First-principles data

* Tl2BiP2S7 (space group C2/c): r2SCAN+D4 theoretical band gap 2.32 eV
* Nb3Se5Cl7 (space group P2_1/m): PBE (remark: it relaxed far from the starting structure) theoretical band gap 1.08 eV; vs experiment: band gap 1.49 eV (monoclinic, 300 K)
* Pb3O4 (space group P4_2/mbc), on the r2SCAN structure: B3LYP theoretical band gap 2.50 eV; vs experiment: band gap 2.1 eV (powder, optical)
* alpha-TeO2 (space group P4_12_12), on the r2SCAN structure: LC-ωPBE theoretical band gap 9.22 eV; vs experiment: optical gap 3.5 eV